{"formula": "cubic LaH2(110) surface", "case": "thickness t = 7.9 Å", "xc": "GGA-PBE", "remark": "doubtful: it includes the strain energy of another functional's geometry", "surface energy per unit area [J m-2]": 0.84}
{"formula": "fcc Al(001) surface", "case": "thickness t = 6.1 Å", "xc": "GGA-PBE", "mean NN distance [Å]": 2.857, "z_max − z_min of the slab's atomic positions [Å]": 4.233, "shortest interatomic distance d_min [Å]": 2.857}
{"formula": "cubic RuCuAl intermetallic", "sg": "F-43m", "case": "(110) surface, thickness t = 4.0 Å", "xc": "PET-OMAD-S (machine-learned potential)", "surface energy per unit area [J m-2]": 1.48}
{"formula": "NbWS4", "sg": "Pmma", "case": "sheet, 2 layers", "xc": "r²SCAN+D3(BJ)", "electronic DOS in a window of about ±0.2 eV centered on the Fermi energy [states/eV per atom]": 0.410}
{"formula": "zinc-blende MgSe", "sg": "F-43m", "case": "(110) surface, 6.3 Å film", "xc": "HSE06@PBE", "ionization potential [eV]": 6.60}
{"formula": "monoclinic ordered Ge0.375Sn0.25Si0.375", "sg": "Cm", "xc": "PW91", "electronic DOS in a window of about ±0.4 eV centered on the Fermi energy [states/eV per atom]": 0.075}
{"formula": "rhombohedral Mg2Zn3S3Se2", "sg": "R3m", "xc": "GGA-PBEsol", "volume per atom [Å^3/atom]": 21.8}
{"formula": "orthorhombic MnCoNi2B2 (manganese cobalt nickel boride)", "sg": "Fmm2", "xc": "MACE-MPA-0 (machine-learned potential)", "formation energy per atom [eV per atom]": -0.28}
{"formula": "tetragonal NiCoPtAl3 intermetallic", "sg": "P4mm", "case": "(110) surface, thickness t = 8.1 Å", "xc": "GGA-PBE", "surface energy per unit area [J m-2]": 1.58}
{"formula": "tetragonal BeNi intermetallic", "sg": "P4/mmm", "case": "neutral interstitial H, Be-rich chemical potentials, 32 atoms per supercell, biaxial ε∥ = -0.8% in (001)", "xc": "MACE-MPA-0 (machine-learned potential)", "E_f [eV]": 0.54}
{"formula": "orthorhombic Ba2CdAs2 (barium cadmium arsenide)", "sg": "Cmc21", "case": "(100) surface, thickness t = 9.1 Å", "xc": "WC", "E_vac − E_CBM [eV]": 2.90}
{"formula": "Ta2NbAl9", "sg": "Fmmm", "case": "V substituting for Ta, 1 in 6", "xc": "GGA-PBE", "electronic DOS in a window of about ±0.4 eV centered on the Fermi energy [states/eV per atom]": 0.195}
{"formula": "Mg3Sb2P4", "sg": "P-43m", "xc": "GGA-PBEsol", "lattice parameter a [Å]": 6.107, "crystal density [g/cm^3]": 3.210, "mean NN distance [Å]": 2.637, "mean Sb–neighbor distance (4 nearest neighbors) [Å]": 2.645}
{"formula": "zinc-blende GaAs(110) surface", "case": "thickness t = 16.3 Å", "xc": "MS2", "remark": "doubtful: it includes the strain energy of another functional's geometry", "surface energy per unit area [J m-2]": 0.70, "lab value": "surface energy = 0.86 J/m² (zinc-blende, (110) face)"}
{"formula": "trigonal In2AlGaTe4 (indium aluminum gallium telluride)", "sg": "P3m1", "case": "Zn substitutional on Al, 1-in-4 replacement", "xc": "r²SCAN+D3(BJ)", "lattice parameter a [Å]": 4.200, "lattice constant c [Å]": 17.32, "average distance from the dopant site to its 4 nearest neighbors [Å]": 2.612, "volume change per atom [%]": -1.222}
{"formula": "B2 NiAl", "sg": "Pm-3m", "case": "(110) surface, 8.1 Å film", "xc": "GGA-PBE", "electronic DOS in a window of about ±0.2 eV centered on the Fermi energy [states/eV per atom]": 0.497}
{"formula": "θ-Al2O3", "sg": "C2/m", "xc": "LDA", "volume per atom [Å^3/atom]": 9.3, "lab value": "volume = 9.37 Å³/atom (diffraction)"}
{"formula": "monoclinic ordered Ge0.5Si0.5O2", "sg": "P21/c", "xc": "HSE06@PBE", "calculated maximum bandgap in the neighbourhood of the Fermi energy [eV]": 4.592, "calculated E_LUMO − E_HOMO [eV]": 4.592}
{"formula": "tetragonal HfTi2N3 (hafnium titanium nitride)", "sg": "I4/mmm", "case": "O substitutional on N (next to 4 Hf and 2 Ti), 1-in-15 replacement", "xc": "GGA-PBE", "electronic DOS in a window of about ±0.4 eV centered on the Fermi energy [states/eV per atom]": 0.389}
{"formula": "anatase-type SnO2", "xc": "HSE06@PBE", "calculated lowest direct band-gap energy E_dir [eV]": 3.697, "lab value": "SnO2 (rutile, P42/mnm): band gap = 3.7 eV"}
{"formula": "PdCoO2 delafossite(11-20) surface", "case": "thickness t = 7.2 Å", "xc": "GGA-PBEsol", "work function φ [eV]": 4.63, "lab value": "PdCoO2 (R-3m): work function = 7.8 eV (single crystal, (0001) face, scanning tunnelling microscopy)"}
{"formula": "rhombohedral YAlN2 (yttrium aluminum nitride)", "sg": "R-3m", "case": "Mg substitutional on Y, 1-in-7 replacement", "xc": "GGA-PBEsol", "calculated maximum bandgap in the neighbourhood of the Fermi energy [eV]": 0.943, "calculated E_LUMO − E_HOMO [eV]": 0.000}
{"formula": "rhombohedral Cd2AsBr", "sg": "R3m", "xc": "PET-OMat-S+D3(BJ) (machine-learned potential)", "polycrystalline shear modulus in the Voigt-Reuss-Hill approximation [GPa]": 8.36, "E_VRH [GPa]": 22.83, "elastic stiffness coefficient c11 [GPa]": 63.82, "elastic stiffness coefficient c12 [GPa]": 37.96, "elastic stiffness coefficient c13 [GPa]": 11.90, "elastic stiffness coefficient c33 [GPa]": 32.49}
{"formula": "rock-salt ScN", "sg": "Fm-3m", "case": "(001) surface, 11.2 Å film", "xc": "GGA-PBEsol", "surface energy per unit area [J m-2]": 1.35}
{"formula": "orthorhombic ordered W0.5Mo0.5Pt", "sg": "Pmm2", "case": "Mn substitutional on Mo, 1-in-8 replacement", "xc": "r²SCAN+rVV10", "remark": "doubtful: it includes the strain energy of another functional's geometry", "substitution energy E_sub [eV]": -0.15}
{"formula": "AsSbS3", "sg": "C2/m", "case": "neutral S-on-As antisite, 30-atom cell", "xc": "BLYP+D3(BJ)", "calculated maximum bandgap in the neighbourhood of the Fermi energy [eV]": 0.533, "calculated E_LUMO − E_HOMO [eV]": 0.000, "lab value": "AsSbS3 (amorphous): optical gap = 1.87 eV (film, 298 K, indirect allowed Tauc fit, after 532 nm laser illumination, optical transmission)"}
{"formula": "tetragonal CdIn2O4 (cadmium indium oxide)", "sg": "I41/amd", "case": "Sb substitutional on Cd, 1-in-4 replacement", "xc": "optB88-vdW", "calculated maximum bandgap in the neighbourhood of the Fermi energy [eV]": 0.657, "calculated E_LUMO − E_HOMO [eV]": 0.000}
{"formula": "trigonal PbBrI", "sg": "P3m1", "case": "two-dimensional (2D) nanosheet, layer count 2", "xc": "LDA", "remark": "doubtful", "E_vac − E_CBM [eV]": 4.07}
{"formula": "orthorhombic ordered Sn0.5Ge0.5O2(010) surface", "sg": "Cmmm", "case": "thickness t = 9.8 Å", "xc": "PBE+D3(BJ)", "ionization potential [eV]": 7.13}
{"formula": "hexagonal HfZr3Nb2N6 (hafnium zirconium niobium nitride)", "sg": "P-6m2", "case": "neutral vacancy on the N sublattice (site 1 of 3), periodic cell with 48 atoms", "xc": "r²SCAN", "avg. 1NN radial relaxation around the defect (+ outward, − inward) [Å]": 0.025, "displacement d_max of the most displaced host atom [Å]": 0.060}
{"formula": "rhombohedral GeTi3O8", "sg": "R3m", "xc": "MACE-MPA-0 (machine-learned potential)", "formation energy per atom [eV per atom]": -2.81}
{"formula": "TiCoSi", "sg": "P31m", "case": "neutral Co-on-Si antisite (next to 6 Co and 3 Ti), 27-atom cell", "xc": "r²SCAN", "electronic DOS in a window of about ±0.4 eV centered on the Fermi energy [states/eV per atom]": 0.675}